Mg₂Sc₂Nb (space group I4/mmm, no. 139) was studied in OFR2, where its calculated VBM–CBM gap equals 0.00 eV.
Within hybrid DFT (HSE06), ordered YP₀.₂₅As₀.₂₅Sb₀.₅ (space group P2/m, no. 10) (on the lattice of Sc4PAsSb2) is found to have a calculated VBM–CBM gap of 0.00 eV.
Within hybrid DFT (HSE06), MnCuCo4Sn2 (space group P4/mmm) (-0.75% biaxial strain in the (001) plane) (remark: doubtful: the cell isn't fully relaxed) is found to have a calculated VBM–CBM gap of 0.00 eV.
Within SCAN, AlB₆Sb₇ (space group R3, no. 146) is found to have a calculated VBM–CBM gap of 0.85 eV.
Lu₂MoO₆ (space group I-42m, no. 121) was studied in DFT (r2SCAN), where its calculated VBM–CBM gap equals 3.63 eV.
In₄Sb₃Se (space group Pmm2, no. 25) (on the lattice of Sc4Sb3Se) was studied in DFT (PBEsol), where its calculated VBM–CBM gap equals 0.00 eV.
YCuO3 (space group R-3c) was studied in DFT (PBEsol), where its calculated VBM–CBM gap equals 0.00 eV.
Within HSE06+D3, Zr₂TiS₃Se₃ (space group R3, no. 146) (-1% uniaxial strain along [11-20]) is found to have a calculated VBM–CBM gap of 0.84 eV.
Within mTASK, PbHfO3 (space group Ima2) (+4.5% shear strain between [001] and [010]) is found to have a calculated VBM–CBM gap of 3.41 eV. Experiment gives unstrained PbHfO3 (perovskite, Pbam) a band gap of 3.4 eV (optical measurement).
Within GW (G0W0 from r2SCAN), β-InSe (space group P6₃/mmc, no. 194) is found to have a calculated VBM–CBM gap of 1.50 eV. In the lab, it shows a band gap of 1.34 eV (as the energy of the lowest free exciton, at 17 K, by optical absorption, on a single crystal).
Within MS-B86bl, Pd₂Al₃ (space group P6₃/mmc, no. 194) (at 6 GPa) is found to have a calculated VBM–CBM gap of 0.00 eV.
Na₂AlH₅ (space group P4/mmm, no. 123) (+2.4% biaxial strain in the (110) plane) was studied in hybrid DFT (HSE06), where its calculated VBM–CBM gap equals 2.84 eV.
orthorhombic CaTiO₃ (space group Pnma, no. 62) was studied in hybrid DFT (HSE06), where its calculated VBM–CBM gap equals 3.97 eV. Measurements on it find a band gap of 3.5 eV (orthorhombic perovskite).
ordered Lu₂In₀.₅Ga₀.₅N (space group P-6m2, no. 187) (on the lattice of Y4InGaN2) was studied in MS0, where its calculated VBM–CBM gap equals 0.00 eV.
Within HSE06+D3, N (space group P6₃/mmc, no. 194) (at 0.5 GPa) is found to have a calculated VBM–CBM gap of 9.02 eV. Measurements on N2 (Pa-3) find an optical gap of 8.5 eV (film, 6 K, VUV absorption).
Within MS-B86bl, bcc Fe (space group Im-3m, no. 229) (spins parallel) is found to have a calculated VBM–CBM gap of 0.00 eV. Experiment gives Fe (Im-3m) a band gap of 0 eV (a metal, no gap).
Within GW (G0W0 from PBEsol), YIn₅AlN₇ (space group R3m, no. 160) (+2% biaxial strain in the (0001) plane, other dimensions held) is found to have a calculated VBM–CBM gap of 0.90 eV.
NbPt (space group Pnma, no. 62) (on the lattice of NbCo) was studied in hybrid DFT (HSE06), where its calculated VBM–CBM gap equals 0.00 eV. In experiments on unstrained NbPt (phase not stated), the band gap is 0 eV (a metal, no gap).
ordered CuAl₀.₂₅Ga₀.₇₅O₂ (space group P1, no. 1) was studied in DFT (PBEsol), where its calculated VBM–CBM gap equals 0.23 eV.
Within DFT (PBEsol), Fe₃Co (space group P2/m, no. 10) is found to have a calculated VBM–CBM gap of 0.00 eV.
Within r2SCAN+D4, ordered AuI₂Br₀.₅Cl₀.₅ (space group Pm, no. 6) is found to have a calculated VBM–CBM gap of 0.94 eV.
ordered SbTeSe₀.₇₅S₀.₂₅ (space group P1, no. 1) (-1% uniaxial strain along [010]) was studied in BEEF-vdW, where its calculated VBM–CBM gap equals 0.00 eV.
TaGe₂ (space group Pnma, no. 62) (+1.5% uniaxial strain along [100]) was studied in HISS, where its calculated VBM–CBM gap equals 0.00 eV. In the lab, unstrained TaGe2 (phase not stated) shows a band gap of 0 eV (metallic, no gap).
InAlTe2 (space group Pnma) was studied in HSEsol, where its calculated VBM–CBM gap equals 0.16 eV.
Within DFT-LDA, LiSr₂AuO₄ (space group P4/mmm, no. 123) (-2% biaxial strain in the (001) plane) is found to have a calculated VBM–CBM gap of 1.20 eV.
ZnTiP2O8 (space group C2/m) was studied in DFT (r2SCAN), where its calculated VBM–CBM gap equals 2.57 eV.
KRhF₆ (space group R-3, no. 148) was studied in PBEsol+SOC, where its calculated VBM–CBM gap equals 0.00 eV.
WNiAl (space group Cmmm, no. 65) was studied in DFT-LDA, where its calculated VBM–CBM gap equals 0.00 eV.
Within r2SCAN+D3(BJ), VSCl (space group C2/m) (-2.4% uniaxial strain along [010], other dimensions held) is found to have a calculated VBM–CBM gap of 0.00 eV.
Within HSE12s+SOC, ZrNb3C2P2 (space group P3m1) is found to have a calculated VBM–CBM gap of 0.00 eV.
BaTiSb₂ (space group Cmcm, no. 63) (on the lattice of BaTiBi2) was studied in OFR2, where its calculated VBM–CBM gap equals 0.00 eV.
Within hybrid DFT (HSE06), WTe3 (space group Cmcm) (+3.6% shear strain between [001] and [100]) is found to have a calculated VBM–CBM gap of 0.00 eV.